Calculated properties

With GGA-PBEsol, we obtain for the (11-20) surface of CV2 (P-3m1) (7.2 Å film) a workfunction of 3.79 eV. Calculations on InGa2Al3As2P4 (P1) with GGA-PBEsol yield a volume of 21.8 Å³ per atom. With GGA-PBE, we obtain for the (010) surface of CuIn2 (C2/m) (8.6 Å film) (remark: doubtful) a density of states N(E) averaged over approximately EF ± 0.2 eV of 0.512 states/eV per atom. Calculations on ordered PbSe0.2Te0.8 (I4/mmm) with r²SCAN yield an a of 4.578 Å and a lattice constant c of 32.31 Å. Calculations on Si2CGe (Pmc21) with GGA-PBE yield an a of 3.455 Å, a unit cell dimension b of 6.147 Å, a lattice constant c of 5.753 Å, a ρ of 3.827 g/cm3, a mean nearest-neighbour distance of 2.046 Å and a shortest interatomic distance d_min of 1.922 Å. With GGA-PBE, we obtain for gallium-site lead (Pb(Ga)) (next to 3 In and 6 La) in In3La3TlGa2 (P3) (1 in every 6 substituted) an a of 7.939 Å, a lattice constant c of 4.606 Å, a mean dopant–neighbour distance over the 9 closest atoms of 3.296 Å and a relative change in volume per atom of 1.846 %. Calculations on Li4CaCdGe2 (R-3m) with GGA-PBEsol yield a density of states N(E) averaged over approximately EF ± 0.4 eV of 0.254 states/eV per atom. Calculations on a 2D sheet of beta-gallium monoselenide (N = 3 layers) with GGA-PBEsol yield an ionisation energy of 5.34 eV. Experiment gives GaSe (P-6m2) an ionisation energy of 5.4 eV (ultraviolet photoemission in ultrahigh vacuum). Calculations on the (110) surface of Mn2Fe2Co (C2/m) (11.1 Å film) with GGA-PBEsol yield a density of states N(E) averaged over approximately EF ± 0.2 eV of 1.417 states/eV per atom, a spin polarization P close to the Fermi level of 15.13 % and a maximum local spin moment of 2.475 μB. With GGA-PBEsol, we obtain for Cd5MgS2Se4 (P3m1) an a of 4.232 Å and a lattice constant c of 20.67 Å. With LDA, we obtain for a 2D sheet of 2H-tungsten(IV) sulfide (P63/mmc) (1L) an ionisation energy of 5.95 eV. When WS2 (R3m) is measured, the ionisation energy is 5.74 eV (film, 1 layer). Calculations on a 2D sheet of ε-indium(II) selenide (N = 3 layers) with PBE0@PBE yield an ionisation energy of 6.11 eV.